Q: What does vdW-DF3-opt2 give for rutile-type ruthenium oxide?
A: The spin moment at the Ru site is 0.00 μB.

Q: What does DFT (LDA) give for Ba$_{4}$Ru$_{3}$O$_{10}$ (space group Cmce)?
A: The spin moment at the Ru site is 0.17 μB.
Experiment gives it an ordered moment of 1 μB (for Ru, roughly, the largest, on the Ru at the trimers' ends).

Q: What does optB86b-vdW give for 9R-barium ruthenate?
A: The spin moment at the Ru site is 0.27 μB.

Task: estimate the AM05 result for B2 RuGa (space group Pm-3m).
Answer: spin moment at the Ru site 0.00 μB